DFT results

compound & space group & case & functional & volume per atom [A^3/atom] & experimental value \\
\hline
HfSiO₄ & Pmmm & under an applied pressure of 5 GPa & DFT (PBEsol) & 10 & HfSiO4 (I41/amd) at ambient pressure: volume 10.73 Å³/atom (diffraction) \\
CdSbSnBr & Pmmn & - & DFT (PBEsol) & 27 & - \\
TlSnF₃ & Pm3̄m & under an applied pressure of 1.5 GPa & DFT (PBE) & 20 & - \\
HfZr₂TiO₈ & P4̄2m & biaxial ε_∥ = -0.75%, (001) plane & PET-OMat-S+D3(BJ) (machine-learned potential) & 11 & - \\
Ir2NiCuAl4 & Cmmm & -1.2% uniaxial strain along [010] & DFT (PBE) & 13 & - \\
TaNb3CN3 & Pmm2 & - & PET-OMAD-S (machine-learned potential) & 11 & - \\
LaSO & Cmce & - & DFT (PBEsol) & 19 & volume 19.43 Å³/atom (diffraction) \\
infinite-layer CaFeO₂ & P4/mmm & - & RPBE & 12 & volume 12.69 Å³/atom (diffraction) \\